Calculated properties

hexagonal Na3Sb (P63/mmc), -1% biaxial strain in the (0001) plane by rSCAN => me* 0.11 m_e
wurtzite ZnS (P63mc), +2% biaxial strain in the (0001) plane by DFT-LDA => volume 19 Å³/atom [expt.: unstrained ZnS (P63mc): volume 19.81 Å³/atom (diffraction)]
α-Ti (P63/mmc), -1.6% biaxial strain in the (0001) plane by PET-MAD-S 1.6 (machine-learned potential) => lowest optical phonon frequency at Γ (imaginary shown as negative) 121.7 cm-1
Mg₂SiSe₄ (Fd3̄m) by PET-OMAD-S+D3(BJ) (machine-learned potential) => volume 21 Å³/atom
rock-salt rubidium chloride by DFT-LDA => Hill shear modulus 9.78 GPa, isotropic Young's modulus in the Voigt–Reuss–Hill (VRH) scheme 25.56 GPa, second-order elastic constant C11 53.87 GPa, second-order elastic constant C12 5.99 GPa, second-order elastic constant C44 4.83 GPa [expt.: shear modulus 7.61 GPa (rock salt, 298 K, Hill average from single-crystal stiffnesses, ultrasonic pulse), Young's modulus 19.73 GPa (NaCl structure, polycrystal, 298 K, Voigt-Reuss-Hill average of single-crystal constants, from single-crystal elastic constants), C11 36.589 GPa (NaCl type, single crystal, 298 K), C12 6.2 GPa (rock salt, single crystal), C44 4.7 GPa (295 K)]
rock-salt scandium monosulphide, (111)-plane biaxial strain: +3%, cell clamped out of plane by RPBE => in-plane ρ0 × λ (⊥ c) 9.376 10⁻¹⁶ Ω m², ρλ product along [001] 9.565 10⁻¹⁶ Ω m², total energy per atom referenced to zero strain 19.08 meV atom⁻¹, mean in-plane normal stress in the tension-positive convention 5.363 GPa
chalcopyrite copper indium ditelluride by DFT-LDA => formation energy from the elements -0.2 eV per atom [expt.: formation enthalpy -107.1 kJ/mol]
gallium monophosphide (GaP), at 0.5 GPa by HSE06@PBE => calculated Eg 2.3 eV [expt.: GaP (F-43m): band gap 2.3 eV (p-type)]